| compound | space group | case | experimental value | theory | remark | result |
|---|---|---|---|---|---|---|
| Ga5AlAs6 | P3m1 | - | - | HSE | - | computed minimum direct band gap 1.517 eV |
| KScZr2O6 | Amm2 | - | - | SevenNet-0 (machine-learned potential) | - | volume per atom 14.6 Å^3/atom |
| ScPb$_{2}$BiO$_{6}$ | P4/mmm, #123 | - | - | HSE | - | computed minimum direct band gap 1.114 eV |
| ordered Ru$_{2}$Ge$_{0.5}$Si$_{0.5}$ | P$\bar{6}$m2, #187 | - | - | MACE-MPA-0 (machine-learned potential) | without LO-TO splitting | top zone-centre optical mode 309 cm^-1 |
| Li$_{2}$TaNbO$_{6}$ | R$\bar{3}$, #148 | -4.5% biaxial strain in the (0001) plane | - | HSE06@PBE | - | computed band gap E$_{g}$ 4.82 eV |
| BiSbTe3 | - | sheet, +3% biaxial strain in its plane | - | PBE+D3 | doubtful | conduction band minimum below the vacuum level 4.07 eV |
| Ti$_{2}$CrC$_{2}$N | I4mm, #107 | - | - | WC | - | magnetic moment per atom 0.26 Bohr magnetons per atom |
| ZnCdP$_{2}$S$_{6}$ | - | 2D sheet | - | GGA-PBE | - | ionization potential (IP) 6.21 eV |
| ordered Cd$_{0.5}$Hg$_{0.5}$Br$_{2}$ | P$\bar{4}$m2, #115 | +1.5% biaxial strain in the (001) plane | - | GGA-PBE | - | computed minimum direct band gap 1.662 eV |
| TiO$_{2}$ (titanium dioxide) | Fd$\bar{3}$m, #227 | - | - | GGA-PBEsol | doubtful | frequency of the lowest Γ-point optical mode (negative values denote imaginary frequencies) 17.30 cm^-1 |
| L1₀-ordered AuAg | - | - | - | EAM (force field) | - | volume per atom 16.8 Å^3/atom |
| Mg3CdF8 | Amm2 | - | - | r²SCAN0 | - | computed band gap E$_{g}$ 8.30 eV |
| B2 MgAu | Pm-3m | - | volume = 17.48 Å³/atom (diffraction) | GGA-PBEsol | - | volume per atom 17.3 Å^3/atom |
| CuAl2-type dimolybdenum boride | - | +2% biaxial strain in the (001) plane | - | MACE-MPA-0 (machine-learned potential) | - | strain energy 14.43 meV per atom; average in-plane normal stress (+ tensile, − compressive) 9.341 GPa |
| TiSiO$_{4}$ (titanium orthosilicate) | F$\bar{4}$3m, #216 | at 1.5 GPa | - | r²SCAN | - | computed band gap E$_{g}$ 4.70 eV |
| KNiF3 | I4/mcm | - | - | GGA-PBEsol | not the ground state; doubtful | m$_{e}$* 1.42 mₑ |